| crystal | space group | system | lab value | functional | result |
|---|---|---|---|---|---|
| monoclinic CdHgZn2S4 | Cm, no. 8 | at p = 4 GPa | - | PBEsol | lowest optical-branch frequency at the BZ center (negative for an imaginary mode) 20.01 cm⁻¹ |
| orthorhombic TaPt2 | Immm, no. 71 | - | TaPt2 (Cmcm): volume = 15.90 Å³/atom (diffraction) | r²SCAN-L | average volume per atom 16 Å3/atom |
| hexagonal YNi3Zn2 | P6/mmm, no. 191 | constrained to the YNi3Cu2 lattice | - | r²SCAN+rVV10 | calculated band gap 0.0 eV |
| orthorhombic PtCuAl | Ama2, no. 40 | - | - | r2SCAN | formation enthalpy -0.6 eV per atom |